Simulation summary

Compound; Symmetry; System; expt.; Theory; Remark; Result
InAl3As2SbP; Pm; -; -; r2SCAN; -; hole effective mass (harmonic mean over directions) 0.216 m₀
MnCoRhSn; Pmmm; -; -; r2SCAN; doubtful: it relaxed to a cell whose proportions differ from the given one's by over 8%; atomic volume 14.6 Å³ per atom
CdHgZn5S7; R3m; -; -; r2SCAN+D4; -; atomic volume 20.9 Å³ per atom
Sr4MgSe5; R-3m; -; -; r2SCAN; -; "density ρ 4.463 g/cm³; average distance from each atom to its closest neighbor 3.039 Å; a-axis lattice constant 4.325 Å; lattice parameter c 53.03 Å; average distance from the Sr site to its 6 nearest neighbors 3.107 Å"
CoAuIn4; P4/mmm; -; -; PET-OMat-S (machine-learned potential); -; formation energy per atom -0.08 eV per atom
ordered Si0.5Sn0.25Ge0.25; Cc; ε_[001] = -1%, uniaxial; -; r2SCAN; without LO-TO splitting; ω_max(Γ) 490 1/cm
Cu3Zn2Al; Cmmm; -; -; r2SCAN; -; atomic volume 12.6 Å³ per atom
β-gallium sesquiselenide; -; -; a = 6.66 Å (diffraction structure determination, on the paper's own axes); r2SCAN; -; "density ρ 4.935 g/cm³; average distance from each atom to its closest neighbor 2.382 Å; a-axis lattice constant 11.78 Å; b-axis length 6.762 Å; lattice parameter c 7.398 Å; lattice angle β of the conventional cell 120.7 °"
NiAs-type AuSn; -; -; -; vdW-DF; -; lowest zone-centre optic mode frequency (negative when imaginary) 44.47 1/cm
beta-PbO; Pbcm; -1% biaxial strain in the (100) plane; unstrained PbO (P4/nmm): smallest direct gap = 2.84 eV (300 K, optical absorption); GLLB-SC; -; calculated Eg^dir 4.062 eV
Ga5Al2P3Sb4; R3m; -; -; PBEsol; without LO-TO splitting; ω_max(Γ) 431 1/cm
SrCO3; R3m; +0.75% uniaxial strain along [0001]; unstrained SrCO3 (Pnma): highest zone-centre phonon = 1546 cm⁻¹ (298 K, Raman spectroscopy); PBEsol; without LO-TO splitting; ω_max(Γ) 1429 1/cm
NiPd3Co4; C222; -; -; PBEsol; -; atomic volume 12.2 Å³ per atom
In4GaAlAs6; P3m1; -; -; r2SCAN; without LO-TO splitting; ω_max(Γ) 359 1/cm
PbTiO3; P21/m; -1.5% biaxial strain in the (100) plane; unstrained PbTiO3 (P4mm): volume = 12.62 Å³/atom (298 K, diffraction); PET-OMAD-S (machine-learned potential); -; atomic volume 15.1 Å³ per atom
Pb4Cd2Se3Te3; Cm; -; -; HSE06; doubtful; CBM effective mass 0.21 m₀